Simulation summary

Task: estimate the DFT-r2SCAN result for Ruddlesden-Popper Ba$_{2}$ZrO$_{4}$ (+2% uniaxial strain along [100]).
Answer: lattice parameter c 13.39 Å, D$_{calc}$ 5.952 g/cc, mean nearest-neighbor separation 2.254 Å, maximum first-shell Ba–neighbour separation r$_{max}$ 2.996 Å and strain averaged over the two transverse directions -0.444 %
In the lab, unstrained Ba2ZrO4 (I4/mmm) shows a = 4.205, c = 13.587 Å (diffraction).

Q: What does DFT-r2SCAN give for Nb5Mo3 [P4/mmm] (+1% biaxial strain in the (100) plane)?
A: The lattice parameter c is 13.14 Å, the D$_{calc}$ is 9.071 g/cc, the mean nearest-neighbor separation is 2.783 Å, the distance from molybdenum to the closest atom in its first coordination shell is 2.772 Å, the maximum first-shell Mo–neighbour separation r$_{max}$ is 2.815 Å and the out-of-plane strain normal to (100) is -0.658 %.

Q: What does DFT-r2SCAN give for Na2TaBiO6 [R3] (+0.8% biaxial strain in the (10-10) plane)?
A: The lattice parameter c is 13.93 Å, the D$_{calc}$ is 7.058 g/cc, the mean nearest-neighbor separation is 2.061 Å, the distance from sodium to the closest atom in its first coordination shell is 2.327 Å, the maximum first-shell Na–neighbour separation r$_{max}$ is 2.354 Å and the out-of-plane strain normal to (10$\bar{1}$0) is -0.553 %.

Q: What does HSE06+D3 give for H$_{6}$S$_{2}$IBr [R3m] (remark: doubtful: two programs disagree under rVV10)?
A: The lattice parameter c is 19.36 Å.

Task: estimate the DFT-r2SCAN result for CsBe$_{4}$P$_{3}$ [P4/mmm] (-1% uniaxial strain along [100]).
Answer: lattice parameter c 10.13 Å, D$_{calc}$ 3.202 g/cc, mean nearest-neighbor separation 2.356 Å, distance from beryllium to the closest atom in its first coordination shell 2.152 Å, maximum first-shell Be–neighbour separation r$_{max}$ 2.815 Å and strain averaged over the two transverse directions 0.132 %

Task: estimate the DFT-r2SCAN result for hexagonal close-packed Ti (+1.2% biaxial strain in the (10-10) plane).
Answer: lattice parameter c 4.690 Å, D$_{calc}$ 4.531 g/cc, mean nearest-neighbor separation 2.890 Å, distance from titanium to the closest atom in its first coordination shell 2.890 Å, maximum first-shell Ti–neighbour separation r$_{max}$ 2.971 Å and out-of-plane strain normal to (10$\bar{1}$0) -0.975 %
As measured, unstrained Ti (hcp, P63/mmc) has a = 2.95, c = 4.67 Å. As measured, unstrained Ti (hex, P63/mmc) has a density of 4.51 g/cm³.

Q: What does rVV10 give for TaN$_{2}$F$_{4}$ [P$\bar{1}$] (-1.5% uniaxial strain along [001]) (remark: doubtful: a label or description may not fit the structure that was computed)?
A: The lattice parameter c is 7.342 Å, the D$_{calc}$ is 4.060 g/cc and the strain averaged over the two transverse directions is 0.181 %.

Q: What does r²SCAN+rVV10 give for BN [P$\bar{6}$m2] (+1% uniaxial strain along [0001]) (remark: doubtful)?
A: The lattice parameter c is 6.572 Å.
In the lab, unstrained BN (α-BN, graphite type, P-6m2) shows a = 2.504, c = 6.674 Å.